Simulation summary

r2SCAN+rVV10 gives Pt₅SSe₈Te (P3m1, trigonal) ((0001)-plane biaxial strain: +2.25%) an electronic DOS in a window of about ±0.4 eV centered on the Fermi energy of 0.263 states/eV per atom. r2SCAN+rVV10 predicts that GeS₇Sn₃Te (P3m1, trigonal) has a ΔE_f of -0.40 eV per atom. PBEsol+DMFT gives ZrMn2Al5 (I4/mmm) a largest persistent d-electron local moment in the paramagnet of 2.499 Bohr magnetons and a largest equal-time local magnetic moment of any d shell of 2.922 Bohr magnetons. HSE03+SOC gives hafnium germanide (Hf₃Ge₂) (P4/mbm, tetragonal) (shear strain of +6.75% between the [001] and [110] directions) a theoretical bandgap of 0.00 eV. As measured, unstrained Hf3Ge2 (P4/mbm) has a band gap of 0 eV (metallic, no gap).